MS-PBEl gives a two-dimensional crystal of MoTlOCl<sub>4</sub> [C2, No. 5] (2-layer stack) a net spin moment of 0.14 μB per atom.
DFT-PBEsol predicts that the (010) surface of Ga2Al2AsSb3 [Cm] (10.7 Å film) has an electron affinity of 4.31 eV.
DFT-PBEsol predicts that the lithium cadmium indium telluride LiCdInTe<sub>3</sub> [P1, No. 1] has an average volume per atom of 32.9 Å³/atom.
DFT-r2SCAN gives the Ni-In-Bi compound NiIn<sub>6</sub>Bi<sub>2</sub> [P-62m, No. 189] a unit cell dimension a of 7.963 angstrom, a cell parameter along the c axis of 4.231 angstrom, a ρ of 8.331 g/cc, a ⟨d<sub>NN</sub>⟩ of 2.864 angstrom and a min. internuclear distance of 2.775 angstrom.
N12 predicts that a two-dimensional crystal of WOF<sub>3</sub> has an electronic DOS in a window of about ±0.4 eV centered on the Fermi energy of 0.584 states/eV per atom.
DFT-HSE06 gives a neutral interstitial Li atom in cadmium mercury zinc sulfide Cd<sub>2</sub>HgZn<sub>3</sub>S<sub>6</sub> [P3m1, No. 156] (calculated in a cell of 36 atoms) (remark: doubtful: the k-mesh, or the interpolation on it, may be too coarse) a computed largest energy gap near the Fermi level of 1.831 eV.
SevenNet-l3i5 (machine-learned potential) predicts that a neutral Br vacancy (site 2 of 2) in Na2AgSbBr6 [R3] (30-atom cell, from the pure elements) has an energy of formation of 1.43 eV.
DFT-HSE06 gives the (11-20) face of Au-Cu-Sn compound AuCuSn<sub>2</sub> [R-3, No. 148] (film thickness 3.7 Å) a workfunction of 4.45 eV.
MS-B86bl predicts that the neutral Pd self-interstitial in Pt-Pd-Sn compound PtPdSn<sub>4</sub> [P4/mmm, No. 123] (calculated in a cell of 24 atoms) has an electronic DOS in a window of about ±0.4 eV centered on the Fermi energy of 0.405 states/eV per atom.
HISS gives a slab cut parallel to the (11-20) plane of yttrium copper phosphide YCuP (slab thickness of about 8 Å, indexed in the ordered cell, Cu atoms nearest the surface replaced with Ag) a workfunction of 4.32 eV.
MACE-MPA-0+D3(BJ) (machine-learned potential) gives a vanadium-for-Zn substitution in hexagonal ZnS (on 1 of 24 sublattice sites) a substitution energy of 0.99 eV.
DFT-HSE06 predicts that the (100) surface of GaAl4P2As3 [Imm2] (5.9 Å film) has a computed minimum direct band gap of 1.153 eV.
DFT-PBEsol gives a N-for-O substitution (site 1 of 3) in HfAsO<sub>4</sub>F [C2/m, No. 12] (on 1 of 16 sublattice sites) a total spin magnetic moment of the cell of 1 μ_B and a largest single-site spin moment (m<sub>max</sub>) of 0.595 μ_B.
DFT-PBEsol predicts that YFe4P10Se2 [Imm2] (close pair) has an electronic DOS in a window of about ±0.4 eV centered on the Fermi energy of 0.199 states/eV per atom and an energy of the pair relative to the two isolated defects of 0.884 eV.
DFT-PBEsol predicts that a Si-for-As substitution (site 2 of 2) in cesium arsenide Cs<sub>2</sub>As<sub>3</sub> [Fmmm, No. 69] (on 1 of 18 sublattice sites) has a substitution energy of 0.87 eV.
HSE06+D3 gives a sheet of TaSe2H [R3m] (1 layer) a computed minimum direct band gap of 3.307 eV.
r2SCAN+rVV10 gives PtTeCl<sub>2</sub> [P-1, No. 2] a CBM effective mass of 0.58 mₑ.
BEEF-vdW predicts that a Cd-for-In substitution in Pd-In-Bi compound Pd<sub>8</sub>In<sub>2</sub>Bi [Cmmm, No. 65] (on 1 of 6 sublattice sites) (remark: doubtful: it includes the strain energy of another functional's geometry) has a substitution energy of 0.71 eV.
optB88-vdW predicts that the titanium niobium telluride Ti<sub>2</sub>NbTe<sub>6</sub> [C2/m, No. 12] has an average volume per atom of 29.3 Å³/atom.
r2SCAN+D3(BJ)-ATM predicts that the neutral Al self-interstitial in Y-Ga-Al compound Y<sub>8</sub>GaAl<sub>2</sub> [P-1, No. 2] (calculated in a cell of 33 atoms) has an electronic DOS in a window of about ±0.4 eV centered on the Fermi energy of 0.897 states/eV per atom.
DFT (LDA) gives the α-Po(311) surface (film thickness 8.0 Å) a workfunction of 4.75 eV.
Experiment gives NdOBr (P4/nmm) a volume of 20.49 Å³/atom (diffraction). DFT-PBEsol predicts that NdOBr [P4/nmm, No. 129] has an average volume per atom of 19.7 Å³/atom.
DFT-r2SCAN predicts that the (100) face of cobalt nickel indium antimonide CoNiInSb [P2<sub>1</sub>, No. 4] (film thickness 4.9 Å) has a workfunction of 4.46 eV.
SCAN+rVV10 predicts that a neutral interstitial H atom in Ge<sub>7</sub>Si<sub>7</sub>C<sub>2</sub> [Cm, No. 8] (calculated in a cell of 32 atoms) (remark: doubtful: the moment doesn't fit the electron count, so bands are partly filled on this k-mesh) has a total spin magnetic moment of the cell of 0.581 μ_B and a largest single-site spin moment (m<sub>max</sub>) of 0.169 μ_B.